## CdZnSe2 (P63mc), on the lattice of HgZnSe2
PET-MAD-S 1.6 (machine-learned potential) results
remark: without LO-TO splitting
highest Γ-point phonon frequency: 229 cm^-1

## WMoTe4 (P-6m2), -0.8% uniaxial strain along [1-100]
vdW-DF-cx results
V/N: 25 A^3/atom

## WGeTi (C2/m)
MACE-MPA-0 (machine-learned potential) results
remark: doubtful
bulk modulus: 181 GPa

## ZrTiO4 (zirconium titanate) (P-4m2)
DFT (PBEsol) results
computed smallest valence-to-conduction band gap at the same k-point: 2.392 eV
measured: ZrTiO4 (alloy, Pbcn): band gap = 3.65 eV (diffuse reflectance at room temperature)

## orthorhombic SrCuO2
DFT (PBEsol) results
mean density of states in a window of roughly ±0.2 eV centred on EF: 0.168 states/eV per atom

## NbOS (Cmmm)
MACE-MPA-0 (machine-learned potential) results
E_form: -1.7 eV/atom

## WIr3O8 (P2/m)
DFT (PBEsol) results
E_form: -1.2 eV/atom

## CdZn2SSe2 (Cm), [100] axis strained uniaxially by -1%
DFT (PBEsol) results
V/N: 23 A^3/atom

## CHfSiO6 (P1), +2% equibiaxial strain in (100)
DFT (PBEsol) results
remark: doubtful
effective mass of electrons: 1.93 m_0

## CsCl-type TlI (Pm-3m)
DFT (PBE) results
remark: doubtful
directionally averaged hole effective mass (harmonic mean): 0.521 m_0

## GeTe (germanium telluride), isolated sheet
vdW-DF-C09 results
electron affinity χ: 3.5 eV

## Zn5S3Se2 (R3m), [1-100] axis strained uniaxially by +1.2%
PET-OMat-S (machine-learned potential) results
strain energy per atom: 0.819 meV/atom
uniaxial stress (+ tensile, − compressive): 1.008 GPa

## zinc-blende ZnS (F-43m), at 1.5 GPa
GW (G0W0@PBEsol) results
computed smallest valence-to-conduction band gap at the same k-point: 3.171 eV
measured: ZnS (cubic, F-43m) at ambient pressure: band gap = 3.67 eV (298 K)

## GaAlO3 (R3)
DFT (PBEsol) results
mass per unit volume: 5.039 g/cm^3
average nearest-neighbor distance: 1.881 Å
lattice constant a: 4.947 Å
length of lattice vector c: 13.50 Å

## C11b molybdenum disilicide, [001] axis strained uniaxially by +2.4%
DFT (PBE) results
lowest ω_opt(Γ) (< 0 if imaginary): 265.1 cm^-1

## BeZn3S4 (P3m1)
DFT (PBE) results
E_form: -0.8 eV/atom

## YNbO4 (yttrium niobate) (Cmmm), pressure: 3 GPa
LAK results
effective mass of electrons: 0.92 m_0

## Ag4Cu3FeF12 (P-1)
PBE+U results
E_form: -1.7 eV/atom

## MoCrC2 (P-3m1)
DFT (PBEsol) results
in-plane ρλ product: 10.62 10⁻¹⁶ Ω m²
ρ0λ along c: 10.49 10⁻¹⁶ Ω m²

## Ag2Ge2O3 (R-3m), pressure: 6 GPa
DFT (PBEsol) results
V/N: 13 A^3/atom

## CaSn3O4, isolated sheet, +1% in-plane biaxial strain
DFT (PBE) results
remark: doubtful
ionization potential: 5.0 eV

## Ge (germanium) (Ia-3)
r2SCAN meta-GGA results
remark: doubtful: it includes the strain energy of another functional's geometry
energy relative to the lonsdaleite phase: 145.5 meV/atom

## Lu3Sc2N5 (R-3m)
DFT (PBE) results
remark: doubtful: the gap is so narrow that the bands may be crossed or inverted
computed band gap Eg: 0.1 eV

## Co2NiIn (I4/mmm)
DFT (PBEsol) results
E_form: 0.1 eV/atom

## WSiC2 (P6_3mc), -1% equibiaxial strain in (0001)
r2SCAN meta-GGA results
computed band gap Eg: 0.0 eV

## SnGe (F-43m), +1.5% equibiaxial strain in (001)
RPBE results
mean density of states in a window of roughly ±0.2 eV centred on EF: 0.073 states/eV per atom
strain energy per atom: 2.979 meV/atom
mean biaxial stress (tension positive): 1.004 GPa

## InGaPSb (P3m1), -2.4% equibiaxial strain in (0001)
DFT-LDA results
remark: without LO-TO splitting
highest Γ-point phonon frequency: 348 cm^-1

## Mg2CdCaSe4 (Cm), +1% biaxial strain in the (001) plane
r2SCAN meta-GGA results
distance from magnesium to the furthest atom in its first coordination sphere: 2.650 Å
strain perpendicular to the (001) plane: -1.240 %

## HfSnO4 (R-3m)
WC results
computed band gap Eg: 2.3 eV

## SnSiO4 (Pmn2_1), +0.5% equibiaxial strain in (001)
DFT (PBE) results
effective mass of electrons: 0.28 m_0

## MgCdZn4S6 (R3m)
r2SCAN meta-GGA results
computed smallest valence-to-conduction band gap at the same k-point: 2.361 eV

## Ag2TaNbO6 (R3)
DFT (PBE) results
directionally averaged hole effective mass (harmonic mean): 1.749 m_0